Crystal  Space group  Case  Theory  Remark  Result  expt.
davemaoite (calcium metasilicate)  Pm-3m  -4.5% axial strain in the [001] direction  WC  -  theoretical electronic band gap 4.2 eV  -
Ag6CdAl  P4/mmm  -  PBEsol  -  DOS within ~0.2 eV of E_F 0.302 states/eV per atom  -
ordered HfSn0.5Ge0.5O4  Immm  -  r2SCAN  -  theoretical electronic band gap 2.7 eV  -
Ga4B3N7  R3  -  r2SCAN  doubtful  effective mass of electrons 0.54 m₀  -
RhNi5Cu4  P4/mmm  -  PET-OMat-S (machine-learned potential)  -  average volume per atom 12 Å³ per atom  -
Ru2PdNiSiGe3  P1  ordered, space group P1, 50% unlike pairs  HSE06  doubtful: it includes the strain energy of another functional's geometry  ΔE_f -0.5 eV atom⁻¹  -
Cs2CeBr6  P-3m1  keeping the Cs2CeCl6 lattice  SG4  -  bulk modulus K 21 GPa  -
Ge3Si2C  P3m1  +3% shear strain between [11-20] and [0001]  GFN1-xTB (tight binding)  -  DOS within ~0.2 eV of E_F 0.064 states/eV per atom; strain energy 1.385 meV per atom; stress in shear 0.785 GPa  -
MgYRh2Sn2  P-3m1  -  r2SCAN+SOC  -  theoretical electronic band gap 0.0 eV  -
ordered In0.5Ga0.5As0.25Sb0.75  P3m1  -  PET-OMat-S (machine-learned potential)  -  minimum optical phonon frequency ω_min at the Γ point (imaginary modes negative) 22.28 cm^-1  -
ordered Ti2IrSi1.5Ge0.5  Amm2  -  LAK  -  DOS within ~0.2 eV of E_F 0.457 states/eV per atom  -
Hf5FeAg4  P4/mmm  -  rev-vdW-DF2  -  DOS within ~0.2 eV of E_F 0.929 states/eV per atom; spin polarization around the Fermi energy 6.58 %; maximum spin magnetic moment on a single atom 0.547 μB  -
InScZnO4  R3m  biaxially strained by +1% in the (0001) plane  PBEsol  doubtful  hole effective mass (harmonic mean over directions) 2.171 m₀  -
NbSn2S2Se4  C2/m  -  PBEsol+DMFT  -  largest long-lived d-shell local moment in the paramagnetic state 0.179 μB; largest instantaneous d-shell magnetic moment 1.684 μB; quasiparticle mass enhancement 1.118  -
Sc3TiSn2N2  P3m1  -  HSE06  -  average volume per atom 16 Å³ per atom  -
BaSrCl4  P4/mmm  -  PBEsol  doubtful  hole effective mass (harmonic mean over directions) 1.078 m₀  -
Cs2Cu2ZrTe4  C222  -  MS1  -  hole effective mass (harmonic mean over directions) 0.935 m₀  -
ZrNb2C2  Immm  -  HSE06  -  ΔE_f -0.8 eV atom⁻¹  -
triclinic double perovskite strontium magnesium molybdate  -  -  PET-OMat-S (machine-learned potential)  -  average volume per atom 13 Å³ per atom  volume 12.27 Å³/atom (diffraction)
ordered In0.25Ga0.75P0.25Sb0.75  Amm2  biaxially strained by -3% in the (100) plane  PBEsol  -  strain energy 17.60 meV per atom; direction-averaged in-plane stress σ_ip (positive for tension) -3.422 GPa  -
MgAg2SnS4  I222  -  PBEsol  -  theoretical electronic band gap 0.7 eV  -
C5FeSe5  C2/c  -  MGGAC  -  hole effective mass (harmonic mean over directions) 1.303 m₀  -
RuPN  Pmn21  Pm order  r2SCAN  -  average volume per atom 11 Å³ per atom  -
LaInHgS3  Cmcm  -  PET-OMat-S (machine-learned potential)  without LO-TO splitting  top zone-centre optical mode 336 cm^-1  -